Crystal & Symmetry & System & Functional & Volume [A^3/atom] & experimental value \\
\hline
orthorhombic Mn2O8SSe & Amm2, orthorhombic & spins alternating (100) planes & r²SCAN & 13 & - \\
h-BN & P63/mmc & -0.75% biaxial strain in the (0001) plane & LDA & 9 & unstrained BN (P63/mmc): volume = 9.04 Å³/atom (diffraction) \\
RuPdSi$_{2}$ & P2$_{1}$ & - & r²SCAN & 13 & - \\
BiNiO$_{3}$ & R3c & NM calculation & PBE & 12 & - \\
SrPbHf$_{2}$O$_{6}$ & P4/mmm & - & SevenNet-0 (machine-learned potential) & 14 & - \\
SrMgF$_{4}$ & P4/mmm & - & PET-MAD-S 1.6 (machine-learned potential) & 13 & SrMgF4 (P21): volume = 13.20 Å³/atom (150 K, diffraction) \\
KLuS$_{2}$ & R$\bar{3}$m & - & r²SCAN & 25 & volume = 24.61 Å³/atom (301 K, diffraction) \\
CdSnO$_{2}$ & P4mm & P = 1 GPa & LDA & 16 & - \\